* TaMnCoAl (space group F-43m, No. 216), uniaxial strain ε = +0.75% along [110]: PW91 strain energy 0.669 meV per atom, applied uniaxial stress (σ > 0 for tension) 2.274 GPa
* YLuO3 (space group P6_3/mmc, No. 194): HSE computed min. direct gap 4.846 eV
* hexagonal WSi2 (space group P6_222, No. 180): GGA-PBE (remark: doubtful: it includes the strain energy of another functional's geometry) formation energy per atom -0.29 eV atom⁻¹ [measured: WSi2 (MoSi2-type, C11b, I4/mmm): formation enthalpy = -92 kJ/mol (298 K)]
* TaCrN2 (space group P-6m2, No. 187): PET-OMat-S (machine-learned potential) (remark: not the ground state) VRH shear modulus G 172.4 GPa, VRH-averaged elastic modulus E 425.3 GPa, c11 501.0 GPa, c12 161.8 GPa, c13 90.40 GPa, c33 718.1 GPa
* PbGeO2 (space group P4/nmm, No. 129): DFT-LDA volume per atom 16.1 A^3/atom
* YScTa2O8 (space group P2, No. 3), uniaxial strain ε = -1% along [010]: GGA-PBEsol longest Ta–X distance (X = first-shell neighbor) 2.179 Å, mean transverse strain ε_trans 0.191 %
* Al3PAs2 (space group P3m1, No. 156), external pressure of 3 GPa: GGA-PBEsol ε(0) 10.9
* VPtSe4 (space group P2/m, No. 10), external pressure of 1 GPa: r2SCAN+rVV10 net spin moment 0.22 μB per atom
* Co3NiCu2 (space group Cm): EAM (force field) lowest ω_opt(Γ) (< 0 if imaginary) 105.5 1/cm
* CdZnSiO4 (space group Imma, No. 74): DFT-LDA formation energy per atom -2.06 eV atom⁻¹
* ordered Sn0.75Ge0.25O2 (space group Pmm2, No. 25): GGA-PBE density 6.464 g/cm^3, mean nearest-neighbour distance 2.004 Å, lattice parameter a 6.717 Å, b lattice parameter 6.733 Å, c-axis length 6.325 Å
* CuGaSe2 (space group P3m1, No. 156): WC computed energy band gap 0.00 eV [measured: CuGaSe2 (chalcopyrite, I-42d): band gap = 1.7 eV]
* Ba2FeNbO6 (space group P4/mmm), +0.8% biaxial strain in the (110) plane: AM05 DOS near EF (about ±0.2 eV) 0.254 states/eV per atom, spin polarization around the Fermi energy -45.72 %, maximum spin magnetic moment on a single atom 3.371 μB
* Sc3InN4 (space group P4/mmm): r²SCAN VRH shear modulus G 144.1 GPa, VRH-averaged elastic modulus E 350.4 GPa, c11 419.5 GPa, c12 79.08 GPa, c13 123.2 GPa
* CaAl2 (space group Fd-3m, No. 227), keeping the CaIr2 lattice: GGA-PBE K0 106 GPa
* LiNbS2 (space group P-6m2, No. 187), -1.5% equibiaxial strain in (0001), other strain components zero: SevenNet-0 (machine-learned potential) strain energy 3.054 meV per atom, mean in-plane stress σ∥ (positive = tensile) -2.143 GPa
* HfWTi2Si4 (space group Pm, No. 6): GGA-PBEsol minimum distance from Si to its nearest neighbors 2.399 Å, longest Si–X distance (X = first-shell neighbor) 2.816 Å
* VN (space group P6_3/mmc, No. 194): GGA-PBE volume per atom 8.7 A^3/atom [measured: VN (Fm-3m): volume = 8.82 Å³/atom (293 K, diffraction)]
* LaLi2GaO4 (space group C2/m, No. 12), external pressure of 10 GPa: GGA-PBEsol volume per atom 11.2 A^3/atom
* trigonal Se (space group P3_221, No. 154), uniaxial strain ε = -1.5% along [11-20]: PBEsol+D3(BJ) (remark: doubtful: it relaxed to a cell whose proportions differ from the given one's by over 8%) strain energy 0.844 meV per atom, applied uniaxial stress (σ > 0 for tension) -0.635 GPa
* RuCoNiSi6 (space group P3m1, No. 156): r2SCAN+rVV10 formation energy per atom -0.37 eV atom⁻¹
* YGaPSb (space group Pmm2, No. 25): GGA-PBEsol formation energy per atom -0.37 eV atom⁻¹
* Ru2MoCN2 (space group P3m1, No. 156): GGA-PBEsol density 9.388 g/cm^3, mean nearest-neighbour distance 2.028 Å, lattice parameter a 3.153 Å, c-axis length 6.945 Å, average of the 6 shortest interatomic distances from the Ru site 2.175 Å
* Hf2NbTa2C5 (space group Imm2, No. 44), applied [100]–[001] shear of +0.75%: GGA-PBE (remark: doubtful: the k-mesh, or the interpolation on it, may be too coarse) DOS near EF (about ±0.2 eV) 0.310 states/eV per atom